Calculated properties

compound	space group	case	functional	atomic volume [A^3/atom]	experiment
Ca4BiAs	I4mm	at 0.5 GPa	GGA-PBEsol	29.0	-
BaHfS3	P3m1	-	GGA-PBEsol	24.4	-
CsCl-type LaHg	-	-	PBE+rVV10L	29.4	volume 28.85 Å³/atom (diffraction)
alpha-Hg2MoO4	C2/c	+1.6% uniaxial strain along [001]	rev-vdW-DF2	16.6	-
LaAl6	P4/nbm	-	rSCAN	20.6	-
WMoN2 (tungsten molybdenum nitride)	Pmma, no. 51	ε_[010] = +1%, uniaxial	GGA-PBE	10.2	-
Ga2AlAs3	P-4m2	-	GFN1-xTB (tight binding)	23.2	-
Ge9C	R3m, no. 160	-	GFN1-xTB (tight binding)	22.0	-